1. YZn3 (space group No. 62): PET-OMAD-S (machine-learned potential) volume 17.5 Å³/atom [experiment: volume = 18.62 Å³/atom (diffraction)]
2. YB2C (space group Pbam): r2SCAN+D3(BJ) volume 10.6 Å³/atom
3. Ca2Si2SrZn2 (space group No. 166): GGA-PBEsol volume 25.5 Å³/atom
4. FRb3S (space group No. 221): HSE volume 30.4 Å³/atom
5. F8NiPd2 (space group No. 12): r²SCAN (remark: not the ground state) volume 12.1 Å³/atom
6. Ti4Ni2Al5 (space group P2/m): MACE-MPA-0 (machine-learned potential) (remark: doubtful: it relaxed to a cell whose proportions differ from the given one's by over 8%) volume 15.2 Å³/atom
7. Al3Ga9Mn4 (space group No. 10): GGA-PBEsol volume 15.9 Å³/atom
8. KLi2Sb (space group No. 59): GGA-PBEsol volume 26.8 Å³/atom
9. Y2Sc2Cu4O4Te3Se (space group I4mm): GGA-PBEsol volume 16.8 Å³/atom
10. Fe5Ni7 (space group No. 12): GGA-PBEsol volume 10.7 Å³/atom
11. Ta3SiGe4 (space group P-43m): r²SCAN volume 24.1 Å³/atom
12. rock salt zirconium nitride: r²SCAN volume 12.1 Å³/atom [experiment: volume = 11.99 Å³/atom (diffraction)]